H₄NiO₂Br₂ (space group C2/m) by LDA+U -> magnetization M 0.22 μ_B/atom
URuGa5 (space group P4/mmm) by PBEsol+SOC -> magnetization M 0.00 μ_B/atom
Co2AgNi5 (space group P2) by BLYP -> magnetization M 0.79 μ_B/atom
MnCo3 (space group P63/mmc), -1% biaxial strain in the (0001) plane by r2SCAN -> magnetization M 2.20 μ_B/atom [experiment: unstrained Co0.75Mn0.25 (alloy, Fm-3m): saturation moment per atom = 0.5 μB (magnetisation)]
L12-ordered CoPt₃, [001] axis strained uniaxially by +0.5% by MS-PBEl -> magnetization M 0.77 μ_B/atom [experiment: unstrained Co0.25Pt0.75 (Pm-3m): saturation moment per atom = 0.7 μB]
Mo2IrO6 (space group P-3m1), at 10 GPa by r2SCAN (remark: not the ground state) -> magnetization M 0.43 μ_B/atom
L10 MnRh (space group P4/mmm), on the lattice of VRh by PBEsol -> magnetization M 1.44 μ_B/atom
Au₅CoNi₂ (space group I4/mmm), keeping the Ir₅CoNi₂ lattice by PBEsol (remark: doubtful) -> magnetization M 0.26 μ_B/atom
KIn₂TiCl₆ (space group R3) by PBEsol -> magnetization M 0.10 μ_B/atom
MgY5Mn3Ni3 (space group Imm2), on the lattice of MgSc5Mn3Ni3 by HISS -> magnetization M 0.87 μ_B/atom
SmTeF (space group P4/nmm) by PBEsol+SOC -> magnetization M 1.75 μ_B/atom
Ti₂NbTe₄ (space group C2/m), under biaxial strain of +2.25% in the (001) plane by r2SCAN -> magnetization M 0.39 μ_B/atom
Ti4MoCu3 (space group P4/mmm), -0.8% uniaxial strain along [100] by PBEsol -> magnetization M 0.22 μ_B/atom
NbCo₄Pt (space group F4̄3m), under biaxial strain of -1.5% in the (001) plane by PBEsol -> magnetization M 0.68 μ_B/atom
RuCo₃NiAg₃ (space group P1), ordered P1 structure with 40% unlike-atom pairs by LDA -> magnetization M 0.73 μ_B/atom
EuHCl (space group P4/nmm), [110] axis strained uniaxially by -1% by HSE06 -> magnetization M 2.33 μ_B/atom
IrCo3 (space group Pm-3m), on the lattice of IrPd3 by PBEsol -> magnetization M 1.72 μ_B/atom
Ta₂Ag₉Ni (space group P4/mmm) by HSE06 -> magnetization M 0.38 μ_B/atom
GdSn3 (space group P4/mmm) by MS0 -> magnetization M 0.00 μ_B/atom
Co₃Ni₄ (space group I4/mmm), [001] axis strained uniaxially by +0.8% by r2SCAN -> magnetization M 1.17 μ_B/atom
La₂Ni₃MnSi₄ (space group P4̄m2) by PBEsol -> magnetization M 0.23 μ_B/atom
Co5Ni (space group Cmmm), +0.8% uniaxial strain along [100] by PBEsol -> magnetization M 1.45 μ_B/atom
Ag₂Ni₅ (space group I4/mmm) by PBEsol -> magnetization M 0.38 μ_B/atom
GdCoGe₃ (space group I4mm) by r2SCAN -> magnetization M 1.39 μ_B/atom
HfZrVS6 (space group R3), on the lattice of HfZrVSe6 by SCAN+rVV10 -> magnetization M 0.11 μ_B/atom
ReF6 (space group P-31m) by r2SCAN -> magnetization M 0.14 μ_B/atom
MnRhAgSn (space group F4̄3m) by r2SCAN+SOC -> magnetization M 1.06 μ_B/atom
K₂TiFCl₄ (space group P4/mmm) by PBEsol -> magnetization M 0.12 μ_B/atom
Ti₂ZrMoSe₈ (space group C2/m), under biaxial strain of -1.5% in the (100) plane by rVV10 -> magnetization M 0.11 μ_B/atom
Mn₂HgS₂Te (space group Imm2) by r2SCAN (remark: not the ground state) -> magnetization M 1.67 μ_B/atom
AgCrTe2 (space group R-3m) by PBEsol -> magnetization M 0.75 μ_B/atom
Cu₂MnHfS₄ (space group I4̄2m), under biaxial strain of -1% in the (010) plane by LC-ωPBE -> magnetization M 0.00 μ_B/atom